formula	space group	case	observed	theory	remark	result
hexagonal Ga2S3	P61	Al substituting for Ga (site 2 of 2), 1 in 12	-	r²SCAN+D3(BJ)	-	substitution energy -1.04 eV
orthorhombic RbK₂I₃ (rubidium potassium iodide)	Immm	(100)-oriented surface, 10.0 Å thin film	-	vdW-DF3-opt1	-	calculated band-gap energy 3.38 eV
orthorhombic Sr₃Rh₈B₆ (strontium rhodium boride)	Fmmm	-	a = 5.572, b = 9.921, c = 17.118 Å (diffraction, on the paper's own axes)	DFT (r2SCAN)	-	unit cell dimension a 5.577 Å; lattice constant b 9.967 Å; unit-cell parameter c 17.09 Å
monoclinic Sr₂RuZnO₆ (strontium ruthenium zinc oxide)	C2/m	-	-	DFT (r2SCAN)	-	electronic density of states near the Fermi level (within about 0.4 eV) 0.327 states/eV per atom; spin polarisation in the vicinity of the Fermi level 96.21 %; max. atomic spin moment m_s 1.210 Bohr magnetons
monoclinic VNbO₄ (vanadium niobium oxide)	C2/m	-	-	DFT (r2SCAN)	-	atomic volume 12.7 A^3/atom
orthorhombic RuWO₅ (ruthenium tungsten oxide)	Pmma	(110)-oriented surface, 4.0 Å thin film	-	PET-OMAD-S (machine-learned potential)	-	surface energy 1.43 J m-2
gamma-InSe	R3m	sheet, 2 layers	-	r²SCAN+D4	-	ionization potential 5.91 eV
orthorhombic W₃SeS	Cmcm	-	-	r²SCAN+rVV10	-	average nearest-neighbor distance around Se (CN = 4) 2.626 Å
γ-titanium monoaluminide	P4/mmm	-	-	TASK	-	electronic density of states near the Fermi level (within about 0.4 eV) 0.736 states/eV per atom
RhZn2Al6	P-62m	-	-	r²SCAN+D3(BJ)-ATM	-	enthalpy of formation -0.24 eV atom⁻¹
rhombohedral CsTlO₂ (cesium thallium oxide)	R-3m	(11-20)-oriented surface, 3.5 Å thin film	-	MVS	-	ionization potential 4.28 eV
LaIrCoO6	P312	-	-	hybrid DFT (HSE06)	doubtful: it includes the strain energy of another functional's geometry	enthalpy of formation -1.63 eV atom⁻¹